First-principles data

- hexagonal lanthanum tribromide, -1.2% biaxial strain in the (0001) plane: DFT (PBEsol) (remark: without LO-TO splitting) highest zone-center phonon frequency 159 cm-1
- B2 nickel monoaluminide (space group Pm-3m, no. 221), at 12 GPa: DFT (PBE) volume 11.3 Å³/atom; vs lab value: NiAl (Pm-3m) at ambient pressure: volume 11.96 Å³/atom (diffraction)
- Cu4O3 (space group I41/amd, no. 141), -4.5% biaxial strain in the (001) plane, other dimensions held: DFT (PBE) mean distance to the nearest neighbour 1.843 Å, shortest distance from Cu to its first shell of neighbours 1.816 Å, longest distance from Cu to its first shell of neighbours 1.945 Å
- ordered ZnSe0.5Te0.5 (space group P-4m2, no. 115), -1% uniaxial strain along [110]: DFT (PBE) lattice constant a 4.208 Å, lattice constant c 5.967 Å, density 5.302 g/cm³, mean distance to the nearest neighbour 2.550 Å, shortest distance from Te to its first shell of neighbours 2.641 Å, longest distance from Te to its first shell of neighbours 2.641 Å
- BaPbZr2O6 (space group Pmm2, no. 25): rVV10 (remark: doubtful) mean electron effective mass 0.86 m_e
- PtAg3 (space group Pm-3m, no. 221), +2.25% biaxial strain in the (001) plane: DFT (PBE) lowest optical phonon at the zone centre (negative if imaginary) 91.95 cm⁻¹
- NiO (nickelous oxide) (space group R-3m, no. 166), -2% uniaxial strain along [11-20]: DFT (PBEsol) mean transverse strain 0.754 %
- RbNiV2O7 (space group P2/c, no. 13): PBE+U lattice constant a 8.512 Å, lattice constant b 4.960 Å, lattice constant c 6.939 Å, β of the conventional cell 100.7 °
- Zr3CN2 (space group Immm, no. 71): PET-OMat-S (machine-learned potential) volume 12.4 Å³/atom
- VCr3Si4 (space group R3): PW91 density of states within about 0.2 eV of the Fermi level 0.951 states/eV per atom
- Sr6CGeO2 (space group Imm2): DFT (PBEsol) hole mass (harmonic mean over directions) 0.517 m_e
- CsSi (cesium monosilicide) (space group Cmcm, no. 63): DFT (PBEsol) calculated band gap 0.00 eV
- TiTaO4 (space group P-4m2, no. 115): DFT (PBE) net magnetic moment 0.15 μB/atom
- CoPd3Fe2 (space group Amm2): PET-OMat-S (machine-learned potential) formation energy 0.03 eV/atom
- LaGaPb (space group P63/mmc, no. 194): DFT (PBEsol) density of states within about 0.2 eV of the Fermi level 0.318 states/eV per atom
- Li4SrSe2Cl2 (space group P4/mmm, no. 123): PET-MAD-S 1.6 (machine-learned potential) elastic constant C44 5.52 GPa, Poisson's ratio (Hill average) 0.327, longitudinal speed of sound in a polycrystal 3.901 km/s, transverse speed of sound in a polycrystal 1.979 km/s, elastic Debye temperature 228.9 K